We ran r²SCAN+rVV10 on SrCd₄ (I4/mmm) and found that its density of states within about 0.2 eV of the Fermi level is 0.494 states/eV per atom. When TiRhCoNi (Pmmm) is calculated with SOGGA11, the volume is 13.1 Å³/atom. When NbCo₂B₂ (I4/mmm) is calculated with r²SCAN, the energy of formation is -0.50 eV/atom. We ran r²SCAN+SOC on YZrCu₂In₂ (P6̄m2) and found that its energy of formation is -0.39 eV/atom. We ran SevenNet-0+D3(BJ) (machine-learned potential) on ThOHF (R3̄m) and found that its lowest optical phonon at the zone centre (negative if imaginary) is 63.97 cm⁻¹. We ran GGA-PBEsol on zirconium diselenide (ZrSe₂) (Pnma) and found that its calculated band gap is 0.00 eV. Experiment gives ZrSe2 (P-3m1) a band gap of 1.18 eV. When Li₂TlNO₄ (I4̄2m) is calculated with TPSSh, the calculated smallest direct gap is 3.898 eV. We ran r²SCAN+SOC on TaCuSi₂ (P4/nmm) and found that its energy of formation is -0.35 eV/atom.